DFT results

Formula	Symmetry	Case	Theory	Remark	Result	experimental value
h-boron nitride	-	+3% strain along [1-100], no Poisson relaxation	hybrid DFT (HSE06)	-	theoretical minimum direct band gap 4.666 eV	BN (hexagonal (h-BN), P63/mmc): smallest direct gap = 6.4 eV (film, 300 K, photocurrent spectroscopy)
ordered GeS1.5Se0.5	-	sheet	DFT-PBEsol	doubtful	ionization energy 5.8 eV	-
MoAsBr	R3m	at 2 GPa	PBE+D3(BJ)	-	frequency of the lowest Γ-point optical mode (negative values denote imaginary frequencies) 147.7 1/cm	-
Zr4C3N	Pm-3m	-	DFT-PBE	-	bulk modulus B0 231 GPa	-